| Formula | Space group | System | Method | Remark | Result | lab value |
|---|---|---|---|---|---|---|
| C₁₀H₁₀FeN₄O₁₀ | P1̄ | external pressure of 4.5 GPa | DFT-HSE06 | - | maximum atom-resolved spin moment 3.593 μB | - |
| URuGa₅ | P4/mmm | - | TM | - | maximum atom-resolved spin moment 2.027 μB | - |
| CuV2O6 | P-1 | -1% uniaxial strain along [001] | DFT-PBEsol | - | maximum atom-resolved spin moment 0.561 μB; ΔE vs. the undeformed cell 0.270 meV per atom; applied uniaxial stress (σ > 0 for tension) -0.627 GPa | unstrained CuV2O6 (triclinic, P-1): ordered moment 0.72 μB (for Cu, 0 K, powder neutron diffraction with NMR extrapolation) |
| RbFeO₆I | P312 | external pressure of 20 GPa | DFT-HSE06 | - | maximum atom-resolved spin moment 1.852 μB | - |
| MgVF₆ | C2/m | 100% unlike-species pairs, C2/m ordering | HISS | - | maximum atom-resolved spin moment 0.839 μB | - |
| MnGeO2 | Cmc21 | +1% biaxial strain in the (010) plane | LDA+U | - | maximum atom-resolved spin moment 4.588 μB | - |
| Pt2Ti2MoWS12 | C2 | on the lattice of Pt2Sn2MoWS12 | DFT-HSE06 | - | maximum atom-resolved spin moment 2.228 μB | - |
| Na₂SrMnP₂O₈ | P3̄m1 | keeping the Na₂BaMnP₂O₈ lattice | DFT-HSE06 | - | maximum atom-resolved spin moment 4.623 μB | - |
| V2Ti2O7 | Fd-3m | - | DFT-HSE06 | doubtful: two programs disagree under PBEsol | maximum atom-resolved spin moment 1.928 μB | - |
| SrReF₆ | R3̄m | keeping the BaReF₆ lattice | DFT-HSE06 | - | maximum atom-resolved spin moment 1.814 μB | - |
| Rb₂MoOCl₅ | I4mm | biaxial ε_∥ = -1%, (110) plane | DFT-HSE06 | - | maximum atom-resolved spin moment 0.388 μB | - |
| Na₂MnF₆ | P3̄1m | - | vdW-DF-C09 | - | maximum atom-resolved spin moment 2.646 μB | - |
| ErSeI | Pmmn | - | r²SCAN+D3(BJ) | not the ground state | maximum atom-resolved spin moment 2.853 μB | - |
| H4MnBi3NS6 | R3 | - | DFT-HSE06 | - | maximum atom-resolved spin moment 4.614 μB | - |
| Cd₂V₃O₈ | C2/m | - | TPSS | - | maximum atom-resolved spin moment 0.989 μB | - |
| Tl2FeFCl3 | Immm | - | vdW-DF2 | not the ground state | maximum atom-resolved spin moment 3.662 μB | - |
| Ba₂Ni₃P₃ | Immm | - | DFT-PBEsol | doubtful | maximum atom-resolved spin moment 0.098 μB | - |
| VZrS₂Se₂ | P3̄m1 | external pressure of 2 GPa | DFT (LDA) | - | maximum atom-resolved spin moment 0.730 μB | - |
| CoCrRhSe₄ | Cm | magnetic configuration: parallel | AM05 | - | maximum atom-resolved spin moment 2.371 μB | - |
| Sr2RuAlO6 | Fm-3m | +2% biaxial strain in the (001) plane, other dimensions held | DFT-r2SCAN | not the ground state | maximum atom-resolved spin moment 1.975 μB; ΔE vs. the undeformed cell 11.12 meV per atom; mean in-plane normal stress in the tension-positive convention 7.737 GPa | - |
| NiAg₂CuO₄ | P2/m | biaxial ε_∥ = +1%, (001) plane | DFT-HSE06 | - | maximum atom-resolved spin moment 0.968 μB | - |
| Cr₂AuSe₄ | Fd3̄m | moments aligned ↑↑↓↓ | r²SCAN+SOC | - | maximum atom-resolved spin moment 2.946 μB; largest single-atom μ_orb (magnitude) 0.011 μB; ΔE relative to the FM-initialised state 106.0 meV per Cr atom | - |
| CrIr₅ | Cmmm | magnetic configuration: parallel | DFT-PBEsol | - | maximum atom-resolved spin moment 1.190 μB; density of states within about 0.4 eV of the Fermi energy 0.866 states/eV per atom; degree of spin polarisation around E_F 14.57 % | - |
| CrCdO₆I | P3̄1m | - | DFT-PBEsol | - | maximum atom-resolved spin moment 1.328 μB; total-energy difference E − E(ordered P312) 156.8 meV per atom | - |
| MnCoCl₃I | P1 | - | DFT (LDA) | not the ground state | maximum atom-resolved spin moment 4.715 μB | - |
| MnRh₂S₄ | Fd3̄m | - | AM05+SOC | - | maximum atom-resolved spin moment 3.907 μB; largest single-atom μ_orb (magnitude) 0.016 μB | - |
| AlVO₃ | C2/m | up-up-down spin configuration | DFT-r2SCAN | - | maximum atom-resolved spin moment 1.780 μB; relative energy (FM start = 0) -7.428 meV per V atom | - |
| Cr₂TiW₂N₅ | P3m1 | biaxial ε_∥ = +1%, (0001) plane | DFT-HSE06 | - | maximum atom-resolved spin moment 2.251 μB | - |
| NaMnAsO₄ | I4̄ | up-up-down spin configuration | MS-PBEl | - | maximum atom-resolved spin moment 4.463 μB; energy relative to the ferromagnetically initialized state -2.570 meV per Mn atom | - |
| CrPSiO | Pmc2₁ | udud magnetic order | optPBE-vdW | - | maximum atom-resolved spin moment 3.736 μB; ΔE relative to the FM-initialised state -265.9 meV per Cr atom | - |
| ZnCoSe₂ | P4̄m2 | - | DFT-HSE06 | - | maximum atom-resolved spin moment 2.523 μB | - |
| MgCoAl4O8 | F-43m | - | DFT-PBEsol | - | maximum atom-resolved spin moment 2.408 μB; ν_VRH 0.292; isotropic aggregate V_P 9.012 km/s; isotropic aggregate V_S 4.884 km/s; Debye temperature from elastic wave velocities 766.7 K | - |